Simulation summary

compound & space group & case & theory & result & experiment \\
\hline
Heusler Ni$_2$MnSi & - & - & SevenNet-l3i5 (machine-learned potential) & volume 11.5 Å³ per atom & - \\
rhombohedral YOF & R-3m & started as R-3m & GW (G₀W₀@PBE) & calculated band gap 7.12 eV & band gap 7.2 eV (powder) \\
PtSSe & C2 & - & PBE+D3(BJ) & volume 18.7 Å³ per atom & - \\
MoSe$_2$ & - & free-standing 2D crystal, uniaxial ΔL/L$_0$ = -1.2% along the in-plane direction orthogonal to a shortest lattice vector & LDA & electron affinity 3.76 eV & - \\